First-principles data

compound  space group  case  lab value  theory  remark  theoretical Eg [eV]
Ni₆PtPd  Fm3̄m  -  -  AM05  -  0.00
Zn2MoO4  C2/c  +1.2% uniaxial strain along [010]  -  WC  -  0.66
Mn₃Pt₂PdNi₂  Pmmm  -  -  optB88-vdW  -  0.00
Ca₃LaRh₄Sn₈  Cm  at 2 GPa  -  HSE06  -  0.00
NbMoWReSe8  Pmm2  +1.5% biaxial strain in the (010) plane, other dimensions held  -  rVV10  -  0.00
SnPt2STe4Se  Cm  +1.5% shear strain between [001] and [010]  -  HSE06+D3(BJ)  -  0.00
GdPdBi  F4̄3m  -  band gap 0.07 eV (polycrystal, thermal activation of resistivity above room temperature)  PBEsol  doubtful: the gap is so narrow that the bands may be crossed or inverted  0.04
IF₅  Cmc2₁  (001)-plane biaxial strain: +3%  -  MVS  -  6.01
Ga₂BPAs₂  Imm2  (001)-plane biaxial strain: +2%  -  SOGGA11-X  -  2.73
HgCd₄SeTe₄  Cm  at 4.5 GPa  -  HSE06  -  1.28
V₄CdO₁₀  Amm2  -0.75% strain applied along the [001] axis  -  PBEsol  -  0.00
ZrNbNi₂Si₄  P4mm  -  -  vdW-DF3-opt2  -  0.00
hexagonal Y₂O₃  P3̄m1  uniaxial [112̄0] strain of -3%, laterally clamped  unstrained Y2O3 (bixbyite, Ia-3): band gap 5.5 eV  rMGGAC  -  5.01
SrTa₂O₆  P3̄1m  (101̄0)-plane biaxial strain: +1.2%  unstrained SrTa2O6 (phase not stated): band gap 4.4 eV (powder)  r²SCAN  -  4.87
CdSr₂RhO₅  Immm  -2.25% biaxial strain parallel to (001), zero out-of-plane strain  -  PBEsol  -  0.00
Cs₂BaSrTe₂F₂  P4mm  at 1.5 GPa  -  SCAN0  -  2.65
Ru3CoAgAl4  Fmm2  +2.4% biaxial strain in the (001) plane  -  PBEsol  -  0.00
MgZnGa₂Al₂O₈  Imm2  (001)-plane biaxial strain: -1.5%  -  PBE0  -  6.21
C10H14O4Pt  P-1  at 1.5 GPa  -  LDA  -  2.11
C4H10  P21/c  at 4 GPa  -  mTASK  -  11.84
In₅Ga₃P₄As₄  R3m  -  -  HSE06  -  0.73
MnN  I4/mmm  (100)-plane biaxial strain: +1%  -  PBEsol  -  0.00
NaBaAgHfS4  P-421m  -  -  DSH  -  3.48
GeSi₅  P3̄m1  -  -  WC  -  0.25